Computed values

CuO (copper(II) oxide) (space group R-3m, #166), at the lattice parameters of NiO by LAK -> computed band gap 0.0 eV
TiWO5 (space group I4mm) by LDA -> computed band gap 0.6 eV
B2 rubidium bromide by GW (G0W0 from PBE) -> computed band gap 6.3 eV; vs lab value: RbBr (NaCl structure, Fm-3m): band gap = 7.51 eV
HfGeO4 (space group I41/a), +2.25% shear strain between [100] and [001] by HSE06@PBE -> computed band gap 6.2 eV
CdAl2O4 (cadmium aluminate) (space group Fd-3m, #227), at the lattice parameters of ZnAl2O4 by LDA -> computed band gap 3.4 eV
RbF (space group Fm-3m), +2% uniaxial strain along [110], other dimensions held by GW (G0W0 from PBE) -> computed band gap 9.2 eV; vs lab value: unstrained RbF (NaCl structure, Fm-3m): band gap = 10.3 eV
Sr3ReH7 (space group P63/mmc), +3% uniaxial strain along [0001], other dimensions held by HSE06@PBE -> computed band gap 1.7 eV
InGaAl2O6 (space group Cm, #8) by HSE06@PBE -> computed band gap 4.5 eV
Al3GaO6 (space group R3) by HSE06@PBE -> computed band gap 6.3 eV; vs lab value: Al3GaO6 (alloy, R-3c): band gap = 7.88 eV (film, XPS energy-loss onset)
Cu2PbO2 (space group C2/c, #15) by HSE03 -> computed band gap 1.4 eV; vs lab value: band gap = 1.7 eV (powder, optical measurement)
Hf3Ti4N7 (space group R-3m, #166), +1.6% (0001) biaxial strain by r²SCAN -> computed band gap 0.0 eV
spinel magnesium gallate, P = 1.5 GPa by HSE06@PBE -> computed band gap 5.1 eV